Computed values

At the HSE06 hybrid DFT level, the (110) facet of KAu(SO4)2 [No. 15] (K termination above 2 O, from the bulk band edges) shows a CBM depth below vacuum of 4.72 eV.

According to r2SCAN with HSE06 band edges, nitrogen replacing oxygen (N_O) in Bi3Al5O12 [No. 230] (remark: further charges may be stable) has a free-to-bound emission linewidth at 300 K (electron capture in charge state 0) of 0.59 eV.

According to r2SCAN+rVV10 with HSE06 band edges, holmium replacing mercury (Ho_Hg) in MgHgCd2Se4 [No. 121] (at the chemical potential limit most favorable to the defect) has a defect formation energy with EF halfway between the VBM and CBM of 0.71 eV.

At the r2SCAN meta-GGA level, a self-trapped electron in sapphire (aluminium oxide) (remark: no self-trapped carrier was found) shows an energy gain upon self-trapping of 0.00 eV.

At the r2SCAN with HSE06 band edges level, hydrogen in an interstitial position (H_i) in SrMgSbF [No. 129] (at the chemical potential limit most favorable to the defect) shows a defect formation energy with EF halfway between the VBM and CBM of 1.54 eV.

At the r2SCAN meta-GGA level, a neutral calcium vacancy (V_Ca) in CaZn2As2 [No. 164] (Ca-rich limit) shows a defect formation energy of 3.65 eV.

According to r2SCAN with HSE06 band edges, a tantalum vacancy (V_Ta) in Li8TaNb7O24 [No. 146] (remark: further charges may be stable) has a (2+/3+) level relative to the valence band maximum of 1.29 eV, a (2+/3+) level's depth below the conduction band minimum of 3.74 eV, a (0/2+) level relative to the valence band maximum of 1.45 eV, a (0/2+) level's depth below the conduction band minimum of 3.59 eV, a (5-/0) level relative to the valence band maximum of 2.42 eV and a (5-/0) level's depth below the conduction band minimum of 2.62 eV.

At the HSE06 hybrid DFT level, the (110) facet of La3Os2O10 [No. 12] (a half layer of La termination above O and O, from the bulk band edges) shows an ionization potential of 4.32 eV.

At the HSE06 hybrid DFT level, the (010) surface of Ca2FeGaO5 [Pnma] (ending in half a plane of O over Ca, from the bulk band edges) shows an ionization potential of 5.20 eV.

At the r2SCAN with HSE06 band edges level, lanthanum replacing calcium (La_Ca) in perovskite calcium titanium oxide [No. 62] (at the chemical potential limit most favorable to the defect) (remark: further charges may be stable; By its imaginary polar vibration the perfect crystal would distort at 0 K, and these numbers are for the undistorted form) shows a formation energy (charge +1, Fermi level at VBM) of -3.72 eV and a formation energy (charge 0, Fermi level at VBM) of 0.20 eV.

At the HSE06 hybrid DFT level, Ge on La's site in hexagonal La2O3 [P-3m1] shows a (-/+) level relative to the valence band maximum of 3.39 eV, a (-/+) level's depth below the conduction band minimum of 1.92 eV, a (3-/-) level relative to the valence band maximum of 4.49 eV and a (3-/-) level's depth below the conduction band minimum of 0.81 eV.

At the r2SCAN with HSE06 band edges level, a cadmium antisite on the aluminum site (Cd_Al) in AgCd2AlS4 [No. 121] (remark: further charges may be stable) shows a (-/0) level relative to the valence band maximum of 0.64 eV and a (-/0) level's depth below the conduction band minimum of 1.83 eV.

According to r2SCAN meta-GGA, a random alloy of Co21Ga0.5Ti1.5B6 [No. 225] has a formation energy per atom of -0.19 eV/atom.

According to DD-RSH-CAM, an arsenic vacancy (V_As) in CuGa2AsS2 [No. 119] has a (-/+) level relative to the valence band maximum of 0.68 eV and a (-/+) level's depth below the conduction band minimum of 0.80 eV.

At the r2SCAN with HSE06 band edges level, a beryllium vacancy (V_Be) in MgBeSe2 [No. 122] shows a number of unpaired electrons (q = -1) of 1 and a number of unpaired electrons (q = -2) of 0.00.

At the r2SCAN meta-GGA level, the (100) facet of AlTa3N4 [No. 221] (Ta2N2 termination above AlTaN2) shows a work function φ of 2.63 eV.

At the r2SCAN with HSE06 band edges level, thulium replacing calcium (Tm_Ca) in barium calcium tungstate [No. 87] (at the chemical potential limit most favorable to the defect) (remark: further charges may be stable) shows a formation energy (charge +1, Fermi level at VBM) of -3.95 eV and a formation energy (charge 0, Fermi level at VBM) of 0.01 eV.

According to r2SCAN with HSE06 band edges, potassium replacing barium (K_Ba) in post-aragonite barium carbonate (remark: further charges may be stable) has a (-/0) level relative to the valence band maximum of 1.26 eV and a (-/0) level's depth below the conduction band minimum of 5.21 eV.

According to r2SCAN with HSE06 band edges, chlorine replacing sulfur (Cl_S) in cobalt arsenic sulfide [No. 31] (at the chemical potential limit most favorable to the defect) (remark: further charges may be stable) has a defect formation energy with EF halfway between the VBM and CBM of 1.57 eV.

At the HSE06 hybrid DFT level, the hafnium-nitrogen pair (Hf_Zr–N_O) in monoclinic zirconium oxide [No. 14] (remark: shallow levels aren't counted) shows a min. stable charge state of -1 e.

At the r2SCAN with HSE06 band edges level, magnesium replacing lutetium (Mg_Lu) in zircon-type lutetium orthovanadate (remark: further charges may be stable) shows a (-/0) level relative to the valence band maximum of 0.96 eV and a (-/0) level's depth below the conduction band minimum of 3.52 eV.

According to HSE06 hybrid DFT, Mg on Sb's site in MgSb2O4 [P42/mbc] (remark: further charges may be stable) has a (-/0) level relative to the valence band maximum of 0.81 eV and a (-/0) level's depth below the conduction band minimum of 2.62 eV.

According to r2SCAN meta-GGA, the (100) facet of Pu3Si2 [No. 14] (Si termination above Pu) has a shift of the outer Si atoms toward the vacuum, relative to the slab midplane of -0.11 Å.

At the r2SCAN meta-GGA level, quartz-type aluminium arsenate shows a volume of 13.8 Å³ per atom. When AlAsO4 (P3121) is measured, the volume is 13.61 Å³/atom (173 K, diffraction).

At the HSE06 hybrid DFT level, the (001) facet of AgInAl4Te8 [No. 5] (Te termination above Al, Te, Te and InAl, from the bulk band edges) shows an ionization potential of 5.41 eV.

At the HSE06 hybrid DFT level, the (10-1) facet of Sr2SiTe2S2 [No. 11] (Sr termination above Te, from the bulk band edges) shows a CBM depth below vacuum of 2.62 eV.

At the HSE06 hybrid DFT level, the zinc-silicon pair (Zn_Si–Si_i) in diamond cubic silicon (remark: Zn_Si–Si_i(0) has rearranged away from the named sites) shows a total magnetisation (charge state 0) of 0 μ_B.

According to r2SCAN with HSE06 band edges, hydrogen in an interstitial position (H_i) in TiSi2-type RuAl2 (at the chemical potential limit most favorable to the defect) has a defect formation energy with EF halfway between the VBM and CBM of 1.76 eV.

According to r2SCAN meta-GGA, the (001) facet of SrCa2In2Ge [No. 63] (In termination above Ca) has a shift of the outer In atoms toward the vacuum, relative to the slab midplane of -0.03 Å.

According to r2SCAN+rVV10, the (11-3) facet of Zn2TeSe [No. 8] (Zn2TeSe termination above Zn2TeSe, from the bulk band edges) has a CBM depth below vacuum of 3.90 eV.

At the r2SCAN meta-GGA level, a self-trapped hole in Cu6TaNbSe8 [F-43m] (remark: no self-trapped carrier was found) shows an energy gain upon self-trapping of 0.00 eV.

According to HSE06 hybrid DFT, a germanium vacancy (V_Ge) in Al2Ge2O7 [No. 15] (remark: further charges may be stable) has a (4-/2-) level relative to the valence band maximum of 4.42 eV and a (4-/2-) level's depth below the conduction band minimum of 1.20 eV.